{"formula": "Ti2W3C2N3", "sg": "P-6m2", "xc": "r²SCAN", "calculated electronic band gap [eV]": 0.00}
{"formula": "In4GaNAs4", "sg": "I-4", "xc": "MVS", "calculated electronic band gap [eV]": 0.94}
{"formula": "CaAl2TiO6", "sg": "R3", "xc": "r²SCAN+D3(BJ)-ATM", "calculated electronic band gap [eV]": 3.64}
{"formula": "ordered Ba₀.₅Sr₀.₅CuCrAs₂", "sg": "No. 21", "xc": "HSE", "calculated electronic band gap [eV]": 0.00}
{"formula": "CNRuTi₃", "sg": "No. 38", "xc": "HSE", "calculated electronic band gap [eV]": 0.00}
{"formula": "ordered Ta₀.₅Nb₂.₅V₂", "sg": "No. 38", "xc": "HSE12", "remark": "doubtful: it relaxed to a cell whose proportions differ from the given one's by over 8%", "calculated electronic band gap [eV]": 0.00}
{"formula": "TiTaCu intermetallic", "sg": "No. 129", "case": "under an applied pressure of 9 GPa", "xc": "HSE", "calculated electronic band gap [eV]": 0.00}
{"formula": "MgLaPt intermetallic", "sg": "No. 129", "xc": "r²SCAN+SOC", "calculated electronic band gap [eV]": 0.00}
{"formula": "LaAgMgAl4", "sg": "P4/mmm", "xc": "r²SCAN+rVV10", "calculated electronic band gap [eV]": 0.00}
{"formula": "ordered In₀.₂₅Ga₀.₇₅As", "sg": "No. 6", "case": "cell parameters taken from InGa₃P₄", "expt.": "In0.25Ga0.75As (alloy, F-43m): band gap 1.18 eV (film, strained on GaAs, optical measurement)", "xc": "MGGAC", "calculated electronic band gap [eV]": 1.73}
{"formula": "PtS", "sg": "P42/mmc", "expt.": "band gap 1.4 eV (powder, diffuse reflectance)", "xc": "DFT-LDA", "calculated electronic band gap [eV]": 0.50}
{"formula": "ZrSnO₄ (zirconium tin oxide)", "sg": "No. 14", "xc": "mTASK", "calculated electronic band gap [eV]": 4.51}
{"formula": "Be₃HgTe₄ (beryllium mercury telluride)", "sg": "No. 215", "case": "ε_biax = +1.5% in the (110) plane", "xc": "B3PW91", "calculated electronic band gap [eV]": 2.06}
{"formula": "SrAg2SeTe", "sg": "P3m1", "xc": "HSE03", "calculated electronic band gap [eV]": 1.03}
{"formula": "Pb₇S₅SeTe", "sg": "No. 160", "xc": "PBE0", "calculated electronic band gap [eV]": 1.40}
{"formula": "Al₃N₂P", "sg": "No. 156", "xc": "optB88-vdW", "calculated electronic band gap [eV]": 0.00}